Calculations on VTiC2 (P4/mmm, #123) with DFT-LDA (remark: without LO-TO splitting) yield a highest optical phonon frequency at Γ of 709 cm⁻¹.
With GFN1-xTB (tight binding), we obtain for osbornite (titanium nitride) (+3% (001) biaxial strain) (remark: without LO-TO splitting) a highest optical phonon frequency at Γ of 344 cm⁻¹.
With GGA-PBE, we obtain for Co2GaAl (P4/mmm) (remark: without LO-TO splitting) a highest optical phonon frequency at Γ of 350 cm⁻¹.
With GGA-PBE, we obtain for a 2D form of RhO2 (rhodium dioxide) (ε_biax = -2% in plane) (remark: without LO-TO splitting) a highest optical phonon frequency at Γ of 551 cm⁻¹.
Calculations on α-tin with GFN1-xTB (tight binding) (remark: without LO-TO splitting) yield a highest optical phonon frequency at Γ of 215 cm⁻¹. Experimentally, Sn (diamond cubic (alpha-Sn), Fd-3m) has a highest zone-centre phonon of 198 cm⁻¹ (film, 300 K, Raman spectroscopy).
Calculations on hexagonal diamond silicon (P6_3/mmc, #194) (-1.2% axial strain in the [1-100] direction) with GGA-PBEsol (remark: without LO-TO splitting) yield a highest optical phonon frequency at Γ of 508 cm⁻¹. As measured, unstrained Si (4-layer polytype, P63/mmc) has a highest zone-centre phonon of 516 cm⁻¹ (powder, Raman at room temperature).
Calculations on Mg2Pt (Fm-3m, #225) with GGA-PBE (remark: without LO-TO splitting) yield a highest optical phonon frequency at Γ of 268 cm⁻¹.
With GGA-PBEsol, we obtain for PbZnS2 (Pmmn, #59) (remark: without LO-TO splitting) a highest optical phonon frequency at Γ of 278 cm⁻¹.
With GGA-PBEsol, we obtain for ZnMgNF (P-6m2, #187) ((0001)-plane biaxial strain: -3%, cell clamped out of plane) (remark: without LO-TO splitting) a highest optical phonon frequency at Γ of 508 cm⁻¹.
Calculations on Tl3AsSe3 (thallium arsenic selenide) (R3m, #160) with GGA-PBE (remark: without LO-TO splitting) yield a highest optical phonon frequency at Γ of 231 cm⁻¹.
With GGA-PBE, we obtain for CaTiO3 (P4mm) (on the lattice of PbTiO3) (remark: without LO-TO splitting) a highest optical phonon frequency at Γ of 744 cm⁻¹.
Calculations on CuNa2CsTe2 (P4mm, #99) with PET-MAD-S 1.6+D3(BJ) (machine-learned potential) (remark: without LO-TO splitting) yield a highest optical phonon frequency at Γ of 224 cm⁻¹.
With PET-OMat-S (machine-learned potential), we obtain for CoRuSi4 (P4/mmm, #123) (remark: without LO-TO splitting) a highest optical phonon frequency at Γ of 343 cm⁻¹.
With DFT-LDA, we obtain for Al2AsSb (R3m, #160) (+1.5% (0001) biaxial strain) (remark: without LO-TO splitting) a highest optical phonon frequency at Γ of 355 cm⁻¹.
Calculations on wurtzite indium arsenide (P6_3mc, #186) with PBE+D3 (remark: without LO-TO splitting) yield a highest optical phonon frequency at Γ of 208 cm⁻¹. As measured, InAs (P63mc) has a highest zone-centre phonon of 217.2 cm⁻¹ (nanostructure, 78 K, Raman scattering).
Calculations on ThV2H2 (P6/mmm) with PET-OMat-S (machine-learned potential) (remark: without LO-TO splitting) yield a highest optical phonon frequency at Γ of 1137 cm⁻¹.
With MACE-MPA-0 (machine-learned potential), we obtain for AuAgPb2 (Fm-3m) (remark: without LO-TO splitting) a highest optical phonon frequency at Γ of 67 cm⁻¹.
With PET-OMat-S+D3(BJ) (machine-learned potential), we obtain for vacancy-ordered double perovskite rubidium hafnium chloride (remark: without LO-TO splitting) a highest optical phonon frequency at Γ of 330 cm⁻¹.
Calculations on ZnCdS2 (P3m1, #156) ((0001)-plane biaxial strain: +4.5%, cell clamped out of plane) with GGA-PBE (remark: without LO-TO splitting) yield a highest optical phonon frequency at Γ of 294 cm⁻¹.
Calculations on Pb2GeTe3 (P3m1, #156) with MACE-MPA-0 (machine-learned potential) (remark: doubtful; without LO-TO splitting) yield a highest optical phonon frequency at Γ of 154 cm⁻¹.
Calculations on CuAl (P-6m2, #187) (ε = +2% along [1-100], all other strain components zero) with GGA-PBEsol (remark: without LO-TO splitting) yield a highest optical phonon frequency at Γ of 327 cm⁻¹.
With SevenNet-0 (machine-learned potential), we obtain for NbSi7C8 (Cm, #8) (remark: without LO-TO splitting) a highest optical phonon frequency at Γ of 833 cm⁻¹.
Calculations on w-boron nitride (P6_3mc, #186) (-1% (10-10) biaxial strain) with PET-OMAD-S (machine-learned potential) (remark: without LO-TO splitting) yield a highest optical phonon frequency at Γ of 1144 cm⁻¹. Measurements on unstrained BN (hexagonal, P63/mmc) find a highest zone-centre phonon of 1370 cm⁻¹ (Lorentz oscillator parameters from literature infrared data).
Calculations on wurtzite gallium arsenide (P6_3mc, #186) with PBE+D3(BJ) (remark: without LO-TO splitting) yield a highest optical phonon frequency at Γ of 270 cm⁻¹. Measurements on GaAs (P63mc) find a highest zone-centre phonon of 267 cm⁻¹ (nanostructure, Raman scattering at room temperature).
With SevenNet-l3i5 (machine-learned potential), we obtain for Cs2AuF4 (I4/mmm) (remark: without LO-TO splitting) a highest optical phonon frequency at Γ of 322 cm⁻¹.
With DFT-LDA, we obtain for Pb2SiC (P-6m2, #187) (remark: without LO-TO splitting) a highest optical phonon frequency at Γ of 326 cm⁻¹.
Calculations on IrRuGeSi (P4mm, #99) (+1% (001) biaxial strain) with GGA-PBEsol (remark: without LO-TO splitting) yield a highest optical phonon frequency at Γ of 386 cm⁻¹.
With GGA-PBE, we obtain for ZnMgF4 (P-42_1m, #113) (remark: without LO-TO splitting) a highest optical phonon frequency at Γ of 490 cm⁻¹.
Calculations on ZrCo3B2 (P6/mmm) with PET-OMAD-S (machine-learned potential) (remark: without LO-TO splitting) yield a highest optical phonon frequency at Γ of 655 cm⁻¹.
With rev-vdW-DF2, we obtain for GeO (germanium monoxide) (P4/nmm, #129) (at 1 gigapascals) (remark: without LO-TO splitting) a highest optical phonon frequency at Γ of 481 cm⁻¹.
Calculations on ZnHgSeTe (R3m, #160) ((0001)-plane biaxial strain: +2.4%, cell clamped out of plane) with PET-OMAD-S+D3(BJ) (machine-learned potential) (remark: without LO-TO splitting) yield a highest optical phonon frequency at Γ of 205 cm⁻¹.
With MACE-MPA-0 (machine-learned potential), we obtain for Mn2Fe3Co3 (Pmm2) (remark: without LO-TO splitting) a highest optical phonon frequency at Γ of 215 cm⁻¹.